Simulation summary

RuNiSi2 in P4/mmm by DFT-PBE (remark: doubtful: it includes the strain energy of another functional's geometry) -> formation energy per atom -0.42 eV/atom
Ge5Si7 in P3m1, neutral Ge vacancy (site 1 of 5), 36-atom cell by hybrid DFT (HSE06) (remark: doubtful: the moment doesn't fit the electron count, so bands are partly filled on this k-mesh) -> computed HOMO-LUMO energy gap ΔEHL 0.000 eV, total magnetization of the cell 0.988 μB, maximum local spin moment 0.152 μB
GaSr2SbO6(100) slab in I4/m, 11.0 Å film by PBE0 -> computed bandgap energy 3.32 eV [experiment: bulk GaSr2SbO6 (B-site ordered tetragonal double perovskite, I4/m): band gap = 3.83 eV (powder, 300 K, diffuse reflectance)]
WMoS2Te2 in P-6m2, neutral S vacancy, 24-atom cell by DFT (LDA) (remark: doubtful) -> total magnetization of the cell 0.229 μB, maximum local spin moment 0.055 μB